CrCl3 (space group P3212) by DFT (LDA) => net magnetic moment μ 0.8 Bohr magnetons per atom; vs measured: CrCl3 (R-3): saturation moment per atom 0.72 μB (in a saturating field, magnetometry)